compound	space group	functional	mean atomic volume [Å³/atom]	measured
C<sub>4</sub>H<sub>8</sub>N<sub>10</sub>O<sub>8</sub>	P-1	rVV10	10	volume = 9.79 Å³/atom (296 K, diffraction)
BaSrGeS4	P21/m	PBEsol	26	-